First-principles data

Q: What does HSE06 hybrid DFT give for CaAg3Ga2 (space group Cmmm) (under biaxial strain of -1% in the (001) plane)?
A: The volume is 19.7 Å3/atom.

Task: estimate the HSE06 hybrid DFT result for LaAl2C2 (space group P-3m1).
Answer: volume 13.9 Å3/atom

Q: What does DFT (PBEsol) give for Zr4NiCu (space group I422)?
A: The volume is 18.0 Å3/atom.

Task: estimate the DFT (PBEsol) result for SrCu2Si2 (space group I4/mmm).
Answer: volume 16.8 Å3/atom
In the lab, it shows a volume of 17.64 Å³/atom (diffraction).

Q: What does r2SCAN+D3(BJ) give for NbSeS (space group Pm)?
A: The volume is 21.0 Å3/atom.

Task: estimate the N12 result for MgRh2Ga (space group Fm-3m).
Answer: volume 13.8 Å3/atom

Q: What does HISS give for cobalt monosilicide (space group Immm)?
A: The volume is 10.9 Å3/atom.

Task: estimate the DFT (PBEsol) result for hexagonal lithium phosphide (space group P6_3/mmc) (remark: doubtful).
Answer: volume 14.3 Å3/atom
Experimentally, Li3P (P63/mmc) has a volume of 14.63 Å³/atom (167 K, diffraction).

Task: estimate the HSE06 hybrid DFT result for MgAl2Se4 (space group Fd-3m).
Answer: volume 22.1 Å3/atom

Q: What does HSE06 hybrid DFT give for germanium ditelluride (space group Pbcn)?
A: The volume is 30.7 Å3/atom.

Task: estimate the r2SCAN+SOC result for LaHf2Hg3In6 (space group C2/m).
Answer: volume 23.0 Å3/atom

Q: What does HSE12s give for Ti4Cr (space group I4/m) (under biaxial strain of +3% in the (001) plane)?
A: The volume is 16.8 Å3/atom.

Task: estimate the mBEEF result for magnesium hexafluorozirconate (space group Fm-3m).
Answer: volume 15.8 Å3/atom

Q: What does DFT (PBEsol) give for K2SnBr4 (space group C2/m)?
A: The volume is 34.3 Å3/atom.

Task: estimate the DFT-LDA result for ScCuSi (space group P6_3/mmc) (under biaxial strain of +0.8% in the (0001) plane).
Answer: volume 15.2 Å3/atom

Task: estimate the r2SCAN meta-GGA result for CuPd2In3 (space group P-3m1).
Answer: volume 17.2 Å3/atom